NaLaZr2O6 in No. 44 by MACE-MPA-0 (machine-learned potential) -> E_form -3.29 eV atom⁻¹
LiVNBr in No. 187, P = 6 GPa by DFT (PBEsol) -> mean density of states in a window of roughly ±0.2 eV centred on E_F 0.483 states/eV per atom, spin polarization P close to the Fermi level -14.30 %, maximum local spin moment 0.701 Bohr magnetons
Cu6SbAsSe8 in No. 38, (001) biaxial strain, ε = +1.5% by r2SCAN meta-GGA -> mean density of states in a window of roughly ±0.4 eV centred on E_F 0.348 states/eV per atom, strain energy E_s 2.171 meV per atom, avg. in-plane stress (+ = tension) 1.026 GPa
LaYAl2O6 in No. 44 by DFT (PBE) -> E_form -3.30 eV atom⁻¹
LiAuCu in No. 74 by DFT (PBEsol) (remark: doubtful: it includes the strain energy of another functional's geometry) -> E_form -0.23 eV atom⁻¹
IrCo4 in No. 139 by DFT (PBEsol) (remark: doubtful) -> net magnetization 1.19 Bohr magnetons per atom
GeSi3O8 in C2/m by PBE0@PBE -> calculated minimum direct energy gap 6.307 eV
Nb2CSi in No. 166 by PET-OMAD-S (machine-learned potential) -> lowest Γ-point phonon frequency excluding acoustic modes (imaginary reported as negative) 150.3 cm-1
fluorite-type BaF2 by GW (G0W0 from PBE) -> calculated bandgap 9.63 eV [experiment: band gap = 10.5 eV]
LiV2O4 spinel by DFT-LDA -> mean density of states in a window of roughly ±0.4 eV centred on E_F 0.678 states/eV per atom, spin polarization P close to the Fermi level 55.45 %, maximum local spin moment 0.987 Bohr magnetons
CsPbBrCl2 in No. 123 by DFT (PBEsol) (remark: without LO-TO splitting) -> highest phonon wavenumber at q = 0 (without LO–TO splitting) 136 cm-1
Co2NiGe6 in No. 164, P = 9 GPa by MACE-MPA-0 (machine-learned potential) -> average volume per atom 14.5 Å³/atom
RuFe6 in No. 12 by PET-OMat-S (machine-learned potential) -> average volume per atom 12.0 Å³/atom
Ti5C2N3 in No. 12 by revPBE -> mean density of states in a window of roughly ±0.2 eV centred on E_F 0.357 states/eV per atom
ordered CdSe0.5S0.5 in No. 31, (001) biaxial strain, ε = +1% by revPBE -> electron effective mass m* 0.09 m_e
PtO2, nanosheet by PW91 (remark: without LO-TO splitting) -> highest phonon wavenumber at q = 0 (without LO–TO splitting) 568 cm-1
B2 FeCo in No. 221 by DFT (PBEsol) -> bulk elastic modulus 215 GPa [experiment: bulk modulus = 188 GPa (300 K)]
ordered Al0.25Ga0.75N in No. 156, -1.5% uniaxial strain parallel to [11-20] by r2SCAN meta-GGA -> calculated minimum direct energy gap 2.758 eV [experiment: Al0.25Ga0.75N (alloy, P63mc): band gap = 3.95 eV (film, 106 nm, 300 K, spectroscopic ellipsometry)]
Li6MnB4O10 in No. 2 by PBE+U -> maximum local spin moment 4.630 Bohr magnetons
YMnCo in Imma by DFT (PBEsol) -> net magnetization 0.82 Bohr magnetons per atom
Ni2PClBr2, nanosheet, uniaxially strained in-plane by -3%, normal to a shortest lattice vector by RPBE (remark: doubtful) -> strain energy E_s 4.435 meV per atom
Ti2NbN3 in No. 71, (001) biaxial strain, ε = +2.25% by DFT (PBEsol) -> mean density of states in a window of roughly ±0.2 eV centred on E_F 0.419 states/eV per atom, strain energy E_s 16.38 meV per atom, avg. in-plane stress (+ = tension) 12.36 GPa
shandite Co3InSnS2, (11-20) biaxial strain, ε = -1.5% by HSE06 hybrid DFT (remark: doubtful: the step to a band edge, which was taken from another method's bands, may not hold here) -> calculated bandgap 0.75 eV
ordered Ba0.5Ca0.5SnO3 in No. 123 by HSEsol -> calculated minimum direct energy gap 3.625 eV